First-principles data

SG4 gives ordered Sb₃Te₁.₅Se₀.₅ [Pm] a volume of 28.9 Å³/atom.
OFR2 gives InAl2GaAs2P2 [Pmm2] a volume of 22.6 Å³/atom.
DFT-PBEsol predicts that CuIrPt2Ni4Al8 [C2/m] has a volume of 12.8 Å³/atom.
DFT-PBEsol gives As₅Bi₃Te₆ [Pm] a volume of 28.2 Å³/atom.
DFT-r2SCAN predicts that Ag₄Zn [C2/m] has a volume of 16.6 Å³/atom.
DFT-r2SCAN predicts that PbCu2O2 [I41/amd] has a volume of 15.0 Å³/atom. Experiment gives PbCu2O2 (C2/c) a volume of 15.08 Å³/atom (diffraction).
r²SCAN+rVV10 predicts that ordered WS₀.₇₅Te₁.₂₅ [Cm] has a volume of 23.2 Å³/atom.
Stillinger-Weber (force field) predicts that CdSTe₂Zn₂ [I4̄m2] has a volume of 26.9 Å³/atom.
DFT-r2SCAN predicts that Ba₃Bi₃LiO₁₂Sr [R3̄m] has a volume of 15.2 Å³/atom.
DFT-PBEsol predicts that FeCoSi [P-3m1] has a volume of 10.5 Å³/atom.
DFT-r2SCAN gives tetragonal yttrium oxychloride [P4/nmm] a volume of 16.9 Å³/atom. In the lab, it shows a volume of 16.75 Å³/atom (diffraction).
PET-OMat-S (machine-learned potential) gives CV₃ [Pmmn] a volume of 11.7 Å³/atom.